Simulation summary

According to PET-MAD-S 1.6 (machine-learned potential), SrGeH6 (R-3m) has an E_form of -0.03 eV per atom.
According to DFT-r2SCAN, BaGeIrO6 (P312) (-1% (0001) biaxial strain) (remark: doubtful: the average over energy may be far from the value at the Fermi level itself, and can even change the other way) has a mean density of states in a window of roughly ±0.2 eV centred on EF of 0.175 states/eV per atom.
According to HSE06+D3, In3Al3Se2Te4 (Cm) (+0.5% biaxial strain in the (001) plane) has a calculated band-gap energy of 1.91 eV.
At the r²SCAN+D3(BJ) level, C4H8N3O4As (P1) (at 0.5 gigapascals) shows a ΔV/V0 of -3.104 %.
At the DFT-HSE06 level, Al4GeSnTe2 (I-4) (uniaxial [110] strain of +1.2%) shows an average electron effective mass of 0.20 m₀.
At the DFT-PBEsol level, GeSe2 (I-42d) (-1.5% (110) biaxial strain) shows a calculated direct gap Eg,dir of 1.635 eV. Experimentally, unstrained GeSe2 (P21/c) has a band gap of 2.5 eV (crystalline).
At the WC level, I2Sr (P63/mmc) shows a calculated band-gap energy of 1.87 eV.
At the HSE06+BSE level, HfO8Sb2Sr (P-3m1) shows a median energy of optical transitions of 7.805 eV.
At the HSE06+D3(BJ) level, TaTe2 (R3m) (at 6 gigapascals) shows a bulk modulus B of 92 GPa.
According to DFT-HSE06, AgCu4Ir3 (Cm) (remark: doubtful: it includes the strain energy of another functional's geometry) has an E_form of 0.24 eV per atom.
According to optB88-vdW, Al2CS (R-3m) has a mean density of states in a window of roughly ±0.2 eV centred on EF of 0.052 states/eV per atom.
According to DFT-PBEsol, CoPdAs (Pnma) has a calculated band-gap energy of 0.00 eV.
At the ωB97X level, montroydite (HgO) (Pnma) (-0.8% (010) biaxial strain) shows a calculated band-gap energy of 7.40 eV. Experiment gives unstrained HgO (Pnma) a band gap of 2.19 eV (photoconductivity).
At the DFT-r2SCAN level, O5Ti4 (I4/m) (+1% (100) biaxial strain) shows a calculated band-gap energy of 0.00 eV.
According to SCAN+rVV10, HfB12 (Fm-3m) has a power reflection coefficient at 589 nm of 27.35 %, a refractive index at 589 nm of 1.288, an absorption index k at 589 nm of 1.363, a refractive index at 193 nm of 2.212 and an absorption index k at 193 nm of 1.614.
According to DFT (LDA), Cd2Ti5 (C2/m) has a mean density of states in a window of roughly ±0.2 eV centred on EF of 1.389 states/eV per atom.
According to r²SCAN+D3(BJ), C10H8N2S (P-1) (at 3 gigapascals) has a longest H bond length in the first coordination shell of 1.086 Å and a ΔV/V0 of -13.68 %.
According to HSE06+D3, C3H5NS2 (P-1) (at 4.5 gigapascals) has a calculated band-gap energy of 3.48 eV.
According to r²SCAN+SOC, Co2Nb2TiW (I4mm) (+3% (001) biaxial strain) has a mean density of states in a window of roughly ±0.4 eV centred on EF of 1.093 states/eV per atom.
At the PET-OMat-S (machine-learned potential) level, S2Sc3Si (Immm) (+0.5% (001) biaxial strain) shows an average volume per atom of 18.8 Å3/atom.
At the DFT-HSE06 level, hexagonal O3W (P6/mmm) (+2% (11-20) biaxial strain) shows a cell length a of 7.469 Å, a cell length c of 3.866 Å, a calculated density of 6.265 g/cm³, a mean NN distance of 1.911 Å, a minimum distance from W to its nearest neighbors of 1.888 Å and a longest W bond length in the first coordination shell of 1.933 Å. In the lab, unstrained O3W (P21/c) shows a density of 7.16 g/cm³ (crystalline, approximate). In the lab, unstrained O3W (P6/mmm) shows a = 7.298, c = 3.899 Å (diffraction).
At the OFR2 level, Ba3Al2Ge2 (Immm) shows an E_form of -0.57 eV per atom.
According to MACE-MPA-0 (machine-learned potential), Sb2Te3 (R-3c) has an average volume per atom of 35.8 Å3/atom. Experimentally, Sb2Te3 (R-3m) has a volume of 31.97 Å³/atom (302 K, diffraction).
At the HISS level, GePd4Pt4Si3 (I4mm) shows an average volume per atom of 15.0 Å3/atom.